DFT results

HgZn3Se4 [R3m] was studied in r2SCAN, where its ΔHf equals -0.67 eV per atom.
CdI2-type palladium ditelluride was studied in AM05, where its average volume per atom equals 24.3 Å³ per atom. In experiments on PdTe2 (P-3m1), the volume is 23.90 Å³/atom (113 K, diffraction).
Zn3SeTe2 [P63mc] was studied in SOGGA (remark: doubtful), where its static εr equals 11.2.
Within PBEsol, NbWGe2Si2 [P4mm] (remark: without LO-TO splitting) is found to have a top zone-centre optical mode of 377 cm⁻¹.
Within LDA, Sn2VSe4Te2 [C2/m] (lattice fixed to that of VPt2Se4Te2) is found to have a calculated bandgap of 0.00 eV.
SrYAgSeTe2 [Cmcm] was studied in SevenNet-0 (machine-learned potential), where its bulk modulus equals 41 GPa.
GaAgIrTi [F-43m] (lattice fixed to that of TiIrCuGa) was studied in r2SCAN, where its average nearest-neighbor distance equals 2.627 Å and its Ag-site bond length averaged over the 8 nearest neighbours equals 2.627 Å.
Sn2Ge5Si [P3m1] (-3% uniaxial strain along [0001]) was studied in PET-OMat-S (machine-learned potential), where its average volume per atom equals 26.0 Å³ per atom.